CdPb5S6 (space group Cmm2) was studied in rev-vdW-DF2, where its calculated energy gap equals 0.23 eV.
Within PET-OMat-S (machine-learned potential), Mn₂IrPd (space group P4/mmm) (remark: not the ground state) is found to have a wavenumber of the lowest-lying optical phonon at the Brillouin zone centre (negative if imaginary) of 116.6 cm⁻¹.
WMo3S4Te4 (space group Pm) (-1.5% biaxial strain in the (001) plane) was studied in rev-vdW-DF2, where its calculated smallest direct gap equals 0.950 eV.
MnFeNi₆ (space group P4/mmm) was studied in GGA-PBE, where its cell parameter a equals 3.559 angstrom, its lattice parameter c equals 7.108 angstrom, its mass per unit volume equals 8.538 g/cc, its ⟨d_NN⟩ equals 2.499 angstrom, its shortest center-to-vertex distance in the Ni coordination polyhedron equals 2.493 angstrom and its maximum distance from Ni to its first-shell neighbors equals 2.536 angstrom.
AuInSSe (space group P3m1) was studied in PBE+D3(BJ) (remark: doubtful), where its lattice parameter c equals 6.826 angstrom.
Within GGA-PBEsol, ScSbO₄ (space group I4₁/amd) is found to have a wavenumber of the lowest-lying optical phonon at the Brillouin zone centre (negative if imaginary) of 42.58 cm⁻¹, a mean electronic dielectric constant ε_∞ of 4.864, a zero-frequency electronic refractive index (directional average) of 2.205 and a birefringence Δn (n_e − n_o) of 0.239.
CuNbO₃ (space group R3̄c) ((0001) plane strained biaxially by -1%) was studied in HSE, where its calculated smallest direct gap equals 1.389 eV. As measured, unstrained CuNbO3 (C2/m) has a smallest direct gap of 2.09 eV (powder, diffuse reflectance).
MoTiN₂ (space group R3̄m) was studied in PET-OMat-S (machine-learned potential), where its E_form equals -0.98 eV atom⁻¹.
Within GGA-PBEsol, C40 CrSi₂ (space group P6₂22) (ε_[0001] = +3%, uniaxial) is found to have a wavenumber of the lowest-lying optical phonon at the Brillouin zone centre (negative if imaginary) of 202.7 cm⁻¹.
MnCo₄Ni₃ (space group P4̄m2) (ε_[001] = -1%, uniaxial) was studied in DFT-LDA, where its net spin moment equals 1.33 Bohr magnetons per atom.
wurtzite AlAs (space group P6₃mc) was studied in DFT-LDA, where its wavenumber of the lowest-lying optical phonon at the Brillouin zone centre (negative if imaginary) equals 67.96 cm⁻¹ and its mean electronic dielectric constant ε_∞ equals 9.473. Measurements on AlAs (F-43m) find an electronic permittivity of 8.16 (300 K).
BaSrHf₂O₆ (space group Fm3̄m) was studied in GGA-PBE, where its effective mass of electrons equals 0.48 m0.
CsTlCl₃ (space group Fm3̄m) (ε_[111] = -1%, uniaxial) was studied in GGA-PBE (remark: doubtful), where its effective mass of electrons equals 0.32 m0.
Within GGA-PBEsol, MgSc₄P₄O (space group P4̄3m) is found to have a mass per unit volume of 3.080 g/cc, a ⟨d_NN⟩ of 2.198 angstrom, a cell parameter a of 5.703 angstrom and an average distance from the Sc site to the atoms in its nearest-neighbour shell of 2.046 angstrom.
Within PBE+U, EuMn₆Ge₅Si (space group Cmcm) is found to have a highest spin magnetic moment among all atomic sites of 6.710 Bohr magnetons.
Within GGA-PBE, AlC (space group P6₃/mmc) (remark: without LO-TO splitting) is found to have a highest Γ-point phonon frequency of 653 cm⁻¹.
YBi₂FeO₆ (space group R3) was studied in PBE0, where its calculated energy gap equals 3.94 eV.
CdZn₃Se₃Te (space group Pmm2) (shear strain of +3.6% between the [010] and [100] directions) was studied in PET-OMAD-S+D3(BJ) (machine-learned potential), where its strain energy E_s equals 1.359 meV atom⁻¹ and its shear stress equals 0.491 GPa.
Within HSEsol, Y₂ScAlN₄ (space group Cm) is found to have a calculated smallest direct gap of 2.217 eV.
Within GGA-PBE, PdTe2 (space group Pa-3) (remark: without LO-TO splitting) is found to have a highest Γ-point phonon frequency of 149 cm⁻¹.
KLiHI (space group P4mm) ((100) in-plane biaxial strain of +3%, no out-of-plane cell relaxation) was studied in HSE06@PBE, where its calculated energy gap equals 4.52 eV.
Within GGA-PBEsol, theta-Al₂O₃ (ε_[001] = -2%, uniaxial) is found to have a maximum distance from O to its first-shell neighbors of 1.993 angstrom and a mean transverse strain ε_trans of 0.619 %.
MgSn3Zn2O6 (space group P3m1) was studied in r²SCAN, where its calculated smallest direct gap equals 1.030 eV.
Within GGA-PBE, SnGeSi₂O₈ (space group Pmmm) is found to have an E_form of -1.85 eV atom⁻¹.